Calculated properties

At the DFT-PBEsol level, Zn3Cd2SeTe4 in R3m, rhombohedral (uniaxially strained by -1.6% along [1-100]) shows an a-axis length of 4.305 Å, a c-axis length of 53.67 Å, a crystallographic density D_x of 5.778 g cm⁻³, an average nearest-neighbor distance of 2.627 Å, a min. Zn–1NN distance of 2.620 Å and a longest Zn–neighbour distance in the first coordination sphere of 2.646 Å.
In the lab, K2SiF6 (Fm-3m) shows a highest zone-centre phonon of 722 cm⁻¹ (cubic, powder, infrared and INS). According to DFT-PBEsol, cubic KSF in Fm-3m, cubic (remark: without LO-TO splitting) has a highest phonon wavenumber at q = 0 (without LO–TO splitting) of 717 1/cm.
According to DFT-PBEsol, Ti2LaKO6 in I-42m, tetragonal has a frequency of the lowest Γ-point optical mode (negative values denote imaginary frequencies) of -45.88 1/cm, a mean clamped-ion dielectric constant of 6.660 and a directionally averaged long-wavelength refractive index of 2.581.
According to DFT (r2SCAN), Sn2Te3Se in R-3m, rhombohedral has an average volume per atom of 32.4 Å³ per atom.
According to Stillinger-Weber (force field), Zn7SSe6 in Imm2, orthorhombic (uniaxially strained by -1.2% along [100]) has an E_strain of 0.755 meV per atom and a uniaxial stress (tension positive) of -0.904 GPa.
When CaF2 (fluorite, Fm-3m) is measured, the band gap is 12.0 eV. At the DFT-PBEsol level, calcium difluoride in P42/mnm, tetragonal shows a calculated E_g of 6.83 eV.
At the DFT-PBEsol level, Co2RhIr in Cm, monoclinic shows a net spin moment of 0.61 μ_B/atom.
According to PET-OMat-S (machine-learned potential), SnCa2PI3 in P4/mmm, tetragonal has a frequency of the lowest Γ-point optical mode (negative values denote imaginary frequencies) of -189.3 1/cm.
At the GFN1-xTB (tight binding) level, Al4P3Sb in Amm2 shows an isotropic shear modulus μ (Hill approximation) of 32.17 GPa, a Young's modulus E in the Hill approximation of 83.92 GPa, a ν_VRH of 0.304, a H_V (empirical estimate) of 4.857 GPa, a polycrystalline P-wave velocity of 6.141 km/s and a transverse sound velocity v_t of the polycrystalline aggregate of 3.256 km/s.
According to PET-OMat-S (machine-learned potential), ZnMgF4 in P-421m, tetragonal (+3% isotropic strain within the (001) plane) has an average volume per atom of 12.2 Å³ per atom.
According to DFT (r2SCAN), Hf2SeTe3 in Pm, monoclinic has an average nearest-neighbor distance at the 6-coordinate Hf site of 2.835 Å.
According to LAK, Zr2PbBaO6 in Pmm2, orthorhombic (+1.6% uniaxial deformation along [001], cell otherwise fixed) (remark: doubtful) has a m_h* (harmonic average over directions) of 1.820 mₑ.
According to MACE-MPA-0 (machine-learned potential), Co2BaSbAsO8 in R3, rhombohedral has a frequency of the lowest Γ-point optical mode (negative values denote imaginary frequencies) of 43.83 1/cm.
According to DFT (LDA), Co3Ti3Ge2Si in P-6, hexagonal has a net spin moment of 0.00 μ_B/atom.
At the PET-OMat-S (machine-learned potential) level, Zr2O3S in Pmm2 (+2% biaxial strain in the (001) plane, other dimensions held) shows an E_strain of 10.81 meV per atom and an average in-plane stress (tensile positive) of 4.968 GPa.
At the PET-MAD-S 1.6 (machine-learned potential) level, NbNaS2 in P63/mmc, hexagonal ((10-10)-plane biaxial strain: -3.6%, cell clamped out of plane) shows an E_strain of 28.67 meV per atom and an average in-plane stress (tensile positive) of -7.789 GPa.
At the r2SCAN+rVV10 level, ZrCa2GeO6 in Amm2, orthorhombic shows a ΔE_f of -2.98 eV atom⁻¹.
According to rev-vdW-DF2, Ge4SSe2Te in Pm, monoclinic (uniaxially strained by -1% along [100]) has an a-axis length of 4.418 Å, a unit-cell edge length b of 3.935 Å, a c-axis length of 11.13 Å, a crystallographic density D_x of 5.217 g cm⁻³, an average nearest-neighbor distance of 2.555 Å and a min. S–1NN distance of 2.405 Å.
At the DFT (r2SCAN) level, a nanosheet of WSTe (remark: doubtful) shows an E_vac − E_VBM of 3.86 eV.
According to DFT (r2SCAN), Cu6SnSb in Pmm2 (-1.5% uniaxial strain along [001]) has a calculated E_g of 0.00 eV.
According to DFT (r2SCAN), IrWO5 in Amm2 has an average volume per atom of 13.0 Å³ per atom.
At the PET-OMAD-S (machine-learned potential) level, ZrTiPd2Si4 in Pm (remark: without LO-TO splitting) shows a highest phonon wavenumber at q = 0 (without LO–TO splitting) of 437 1/cm.
According to DFT (LDA), GaIn2PSb2 in Imm2, orthorhombic (remark: doubtful: it includes the strain energy of another functional's geometry) has a ΔE_f of -0.10 eV atom⁻¹.
According to DFT-PBEsol, Zn8S3Se5 in R3m, rhombohedral has an average volume per atom of 21.2 Å³ per atom.